Simulation summary

With DFT-PBEsol, we obtain for a 2D sheet of ordered InSe0.75S0.25 (remark: doubtful) an ionisation energy of 6.1 eV. With PBEsol+D3(BJ), we obtain for a (110) slab of calcium squarate (CaC4O4) (I4_1/amd, no. 141) (thickness t = 4.9 Å) an ionisation energy of 6.6 eV. Calculations on BaLa2SnO6(001) (P2_1/c, no. 14) (thickness t = 4.4 Å) with DFT-PBEsol yield an ionisation energy of 3.5 eV. With DFT-PBEsol, we obtain for a (0001) slab of lithium arsenide (Li3As) (P6_3/mmc, no. 194) (thickness t = 3.9 Å) an ionisation energy of 2.9 eV. With r2SCAN+D3(BJ)-ATM, we obtain for NaYSSe(11-20) (R3m, no. 160) (thickness t = 4.0 Å) an ionisation energy of 5.8 eV. With hybrid DFT (HSE06), we obtain for Cs2PdH2(001) (Pnnm, no. 58) (thickness t = 10.8 Å) an ionisation energy of 3.2 eV. With r2SCAN+rVV10, we obtain for a 2D sheet of BiAsSe3 (R3m, no. 160) (3L) an ionisation energy of 5.7 eV. With MS0, we obtain for Rb2NaIrBr6(11-20) (P-3m1, no. 164) (thickness t = 11.0 Å) an ionisation energy of 5.4 eV. Calculations on a 2D sheet of Pt3TeSe5 with DFT (r2SCAN) (remark: doubtful) yield an ionisation energy of 5.9 eV. With r2SCAN+D4, we obtain for a sheet of SrTl2O2 (R-3m) (1 layer) an ionisation energy of 5.3 eV. Calculations on a sheet of GeS (P63mc) (1 layer) with hybrid DFT (HSE06) (remark: doubtful) yield an ionisation energy of 7.2 eV. As measured, GeS (orthorhombic layered, Pnma) has an ionisation energy of 5.74 eV (XPS). With DFT (LDA), we obtain for the (110) surface of HgSb2 (I41/amd) (8.2 Å film) an ionisation energy of 4.4 eV. With DFT (r2SCAN), we obtain for K2NaNbSe4(100) (I-42m, no. 121) (thickness t = 4.0 Å) an ionisation energy of 5.9 eV. Calculations on the (110) surface of V2Cr2GaSe8 (Imm2) (5.0 Å film) with DFT-PBEsol yield an ionisation energy of 5.1 eV. Calculations on MgPbS2(11-20) (R-3m, no. 166) (thickness t = 9.7 Å) with hybrid DFT (HSE06) yield an ionisation energy of 4.6 eV. Calculations on HgZn3S3Te(11-20) (P3m1, no. 156) (thickness t = 6.0 Å) with DFT-PBEsol yield an ionisation energy of 5.7 eV. With DFT-PBEsol, we obtain for the (100) surface of Ca4BiTe2Br (I4/mmm) (15.7 Å film) an ionisation energy of 4.0 eV. With hybrid DFT (HSE06), we obtain for InAl3P3As(010) (Cm, no. 8) (thickness t = 4.0 Å) an ionisation energy of 6.3 eV. Calculations on RbErO2(11-20) (R-3m, no. 166) (thickness t = 3.4 Å) with r2SCAN+SOC yield an ionisation energy of 3.9 eV. With r2SCAN+SOC, we obtain for TlCO2H(001) (Pnna, no. 52) (thickness t = 11.7 Å) an ionisation energy of 6.6 eV. With DFT-PBEsol, we obtain for the (001) surface of LaO3 (Cmcm) (4.2 Å film) an ionisation energy of 4.7 eV. Calculations on InAl2P2Sb(11-20) (P3m1, no. 156) (thickness t = 4.1 Å) with r2SCAN+SOC yield an ionisation energy of 5.7 eV. Calculations on the (100) surface of Sr4PbSe5 (I4/m) (14.7 Å film) with PBEsol+D3 yield an ionisation energy of 4.1 eV. With r2SCAN+D3(BJ), we obtain for a 2D sheet of In2Ga2Se3Te (Pm, no. 6) (number of layers: 1) (remark: doubtful) an ionisation energy of 6.2 eV.